DFT-r2SCAN gives Ta2BS (P63/mmc, hexagonal) an ε2^inter(0.5 eV) of 27, an ε2^inter(0.75 eV) of 18, an ε2^inter(1 eV) of 36, an ε2^inter(1.25 eV) of 42, an ε2^inter(1.5 eV) of 22 and an ε2^inter(2 eV) of 13.
r2SCAN+rVV10 shifted to the HSE06 gap predicts that AgBeCl4 (I-4) has an ordinary refractive index at 589 nm of 2.71 and an index of refraction along c at a wavelength of 589 nm of 1.98.
DFT-r2SCAN predicts that CoCuCa2N2 (Pmmm, orthorhombic) has a net magnetization of 0.00 Bohr magnetons per atom.
r2SCAN+rVV10 gives UK2Cl8 (C2/m, monoclinic) an energy separation ΔE to the next valence band of 0.00 eV.
DFT-r2SCAN predicts that Al3MnLa2 (R-3m, rhombohedral) has a (ρλ)_max (worst transport axis) of 18.6 ×10⁻¹⁶ Ω m² and a charge-current spin polarization Pj of 45 %.
r2SCAN+rVV10 gives ULiKSe3 (P21/m, monoclinic) a principal component of the electric field gradient at the potassium site of -0.59 ×10²¹ V/m², a ηQ(K) of 0.40, a magnitude of the K quadrupole coupling constant of 0.855 MHz, a highest NQR transition frequency for K of 0.439 MHz and a principal component of the electric field gradient at the lithium site of 0.04 ×10²¹ V/m².
r2SCAN+rVV10 predicts that SrCs2GeBr6 (Fm-3m, cubic) has an electron effective mass mn* (density of states) of 1.2 m0, an effective density of states in the conduction band at 300 K of 3.2e+19 cm^-3, an energy of the next conduction band above the lowest one of 0.45 eV, a mh* of 0.96 m0, a hole density-of-states effective mass of 2.3 m0 and an effective density of states at the valence band edge at 300 K of 8.7e+19 cm^-3.
DFT-r2SCAN gives RhSc2Ge2 (P4/mbm, tetragonal) a partial DOS of Sc 3d states at EF per eV and Sc atom of 0.80, a partial DOS of Rh 4d states at EF per eV and Rh atom of 0.38, a partial DOS of Ge 4s states at EF per eV and Ge atom of 0.019 and a partial DOS of Ge 4p states at EF per eV and Ge atom of 0.13.
DFT-r2SCAN gives Ru3La3Sr8O21 (P1, triclinic) an average Bader volume of Sr of 16.5 Å3, an average Bader volume of La of 19.0 Å3, an average Bader volume of Ru of 9.4 Å3 and an average Bader volume of O of 14.4 Å3.
DFT-r2SCAN predicts that CuCaSrO3 (C2/m, monoclinic) has a shear elastic modulus of 64.7 GPa, a Young's modulus of elasticity of 164 GPa, a Poisson ratio of 0.26, a ρ_calc of 4.93 g/cc, a B of 113 GPa and a universal elastic anisotropy index of 0.54.
DFT-r2SCAN gives SnCu5Sc12 (Immm, orthorhombic) a principal component of the electric field gradient at the tin site of 5.94 ×10²¹ V/m² and a ηQ(Sn) of 0.66.
r2SCAN+rVV10 predicts that Rb3BAs2 (C2/c, monoclinic) has a V/N of 33.9 A^3/atom. In experiments on it, the volume is 34.62 Å³/atom (diffraction).
r2SCAN+rVV10 predicts that Sn2Ca5Te2 (Cmce, orthorhombic) has an electron band mass of 0.87 m0.
r2SCAN+rVV10 predicts that Bi3Mg3La (R-3, rhombohedral) has a hydrostatic pressure coefficient of the energy gap of -11.9 meV/GPa, a theoretical derivative of the band gap with respect to ln V of 0.44 eV and a B of 36.8 GPa.
DFT-r2SCAN gives SnZnAg2Sr (Imm2, orthorhombic) a (ρλ)_max (worst transport axis) of 22.4 ×10⁻¹⁶ Ω m².
r2SCAN+rVV10 predicts that Tl3Y2BiS6 (C2/m) has an average Bader volume of Tl of 29.5 Å3, an average Bader volume of Y of 14.6 Å3, an average Bader volume of Bi of 21.7 Å3 and an average Bader volume of S of 29.0 Å3.
DFT-r2SCAN gives GaPt2SrSi (P4/nmm, tetragonal) a density of states at the Fermi level with spin-orbit coupling of 0.52 per eV per atom.
DFT-r2SCAN gives Ni5Pt6Al (C2/m) a DOS at the Fermi level of 0.74 per eV per atom.
r2SCAN+U shifted to the HSE06 gap gives Mn3Fe2SbP6O24 (P1, triclinic) a 589 nm index of refraction with vibration direction nearly normal to (001) of 1.75, a refractive index for 589 nm light polarised at an angle of 7° to the b-axis of 1.91 and an index of refraction at 589 nm along a principal axis tilted 7° from a of 1.98.
r2SCAN+rVV10 gives In2CoTe4 (I-42m, tetragonal) a n(Co 3d) per atom summed over filled states of 7.6, an occupied Co 3d band center relative to the valence band maximum of -2.41 eV, a n(In 5s) per atom summed over filled states of 1.1, an occupied In 5s band center relative to the valence band maximum of -5.85 eV, a n(In 5p) per atom summed over filled states of 1.7 and a n(Te 5s) per atom summed over filled states of 1.7.
r2SCAN+U gives MoCrYO6 (P-31c, trigonal) a n(Y 4d) per atom summed over filled states of 1.0, an occupied Y 4d band center relative to the valence band maximum of -3.96 eV, a n(Cr 3d) per atom summed over filled states of 4.1, an occupied Cr 3d band center relative to the valence band maximum of -2.15 eV, a n(Mo 4d) per atom summed over filled states of 3.2 and an occupied Mo 4d band center relative to the valence band maximum of -5.36 eV.
DFT-r2SCAN predicts that SiO2 (I4/mcm) has a principal component of the electric field gradient at the silicon site of -0.48 ×10²¹ V/m² and a ηQ(Si) of 0.82.
r2SCAN+rVV10 gives GaNaK2As2 (Ibam, orthorhombic) an energy separation ΔE to the next valence band of 0.05 eV.
DFT-r2SCAN gives Sn2Ni2Ba (C2/m, monoclinic) a reflectance at a wavelength of 450 nm of 36 %, a reflectance at a wavelength of 550 nm of 48 %, a reflectance at a wavelength of 633 nm of 50 % and a reflectance at a wavelength of 650 nm of 51 %.
DFT-r2SCAN gives PtNi5Se8 (F-43m, cubic) an average Bader volume of Ni of 11.3 Å3, an average Bader volume of Pt of 23.5 Å3 and an average Bader volume of Se of 21.6 Å3.
r2SCAN+U shifted to the HSE06 gap predicts that Rb3CoO3 (P63/m) has a lowest photon energy with direct absorption coefficient α_dir ≥ 1 μm⁻¹ of 3.27 eV, a theoretical onset–gap separation (E_onset − E_gap) of 0.06 eV, a lowest photon energy with direct absorption coefficient α_dir ≥ 10 μm⁻¹ of 4.59 eV, an absorption coefficient at 589 nm from direct transitions of 0.00 per μm and an ideal solar cell efficiency for a 0.5 μm thick absorber with direct absorption only of 2.2 %.
DFT-r2SCAN predicts that Ti2Pt2Ag (P4/mbm) has a density of states at the Fermi level with spin-orbit coupling of 0.63 per eV per atom.
DFT-r2SCAN gives ordered VW1.5Mo1.5 (Immm, orthorhombic) an elastic stiffness C11 of 480 GPa, an elastic stiffness C12 of 176 GPa, an elastic stiffness C13 of 167 GPa, an elastic stiffness C22 of 416 GPa, an elastic stiffness C23 of 223 GPa and an elastic stiffness C33 of 412 GPa.
r2SCAN shifted to the HSE06 gap predicts that WAl2O6 (P42/mnm, tetragonal) has an ordinary refractive index at 589 nm of 2.15 and an index of refraction along c at a wavelength of 589 nm of 2.28.
DFT-r2SCAN predicts that Ga12NiY4 (Im-3m, cubic) has an ε′(633 nm) of -6.1 and a dielectric loss factor ε″ at 633 nm wavelength of 34.
DFT-r2SCAN gives TlCuZrS3 (Cmcm) a shear elastic modulus of 26.9 GPa, a Young's modulus of elasticity of 67.7 GPa, a Poisson ratio of 0.26, a ρ_calc of 5.81 g/cc, a B of 43.2 GPa and a universal elastic anisotropy index of 1.9.
DFT-HSE06 predicts that InAg2TlCl6 (R3, rhombohedral) has a theoretical Eg of 3.49 eV.